When sodium lanthanum oxide (I41/amd, no. 141) is calculated with PBE, the volume per atom is 16.8 Å³/atom.
We ran PBEsol on CoPt2CuAl8 (Cmmm, no. 65) and found that its volume per atom is 16.5 Å³/atom.
We ran PBEsol on a neutral N monovacancy (site 1 of 4) in AlBN2 (R3m, no. 160) (32-site supercell) (remark: doubtful: the moment doesn't fit the electron count, so bands are partly filled on this k-mesh) and found that its total spin magnetic moment of the cell is 0.879 μ_B and its maximum spin magnetic moment on a single atom is 0.075 μ_B.
When SrBiO2Cl (Cmcm) is calculated with PBEsol (remark: doubtful: it includes the strain energy of another functional's geometry), the formation energy from the elements is -2.07 eV atom⁻¹.
We ran PBEsol on W6Mo(110) surface (C2/m, no. 12) (t_film = 4.3 Å) and found that its surface energy is 3.63 J/m2.
We ran r²SCAN+D3(BJ) on SnGeS2Se2 (C2/m, no. 12) and found that its harmonic average of the effective mass of holes over crystal directions is 0.474 m_e.
We ran PBEsol on a neutral Sr monovacancy (9-fold site) in strontium disilicide (Pnma, no. 62) (24-atom supercell, Si-rich conditions) and found that its ΔEf is 3.15 eV.
When the (100) surface of PtCu3 (P2/m) (4.2 Å film) is calculated with PBEsol, the workfunction is 5.19 eV.
When HfW3O8 (C2/m) is calculated with optB88-vdW, the computed electronic band gap is 0.00 eV.
When HfSnS2Se2 (P2/m, no. 10) is calculated with LDA (remark: doubtful: it includes the strain energy of another functional's geometry), the formation energy from the elements is -0.91 eV atom⁻¹.
We ran PBEsol on ScHfRu2(110) surface (P4/mmm, no. 123) (t_film = 9.1 Å) and found that its near-Fermi-level density of states (DOS, window half-width ≈ 0.2 eV) is 0.919 states/eV per atom.
When vacancy-ordered double perovskite cesium hexabromoplatinate(IV) is calculated with HSE06@PBE, the computed widest DOS gap near the Fermi level EF is 2.398 eV and the computed E_LUMO − E_HOMO is 2.398 eV. In the lab, it shows an optical gap of 1.88 eV (powder).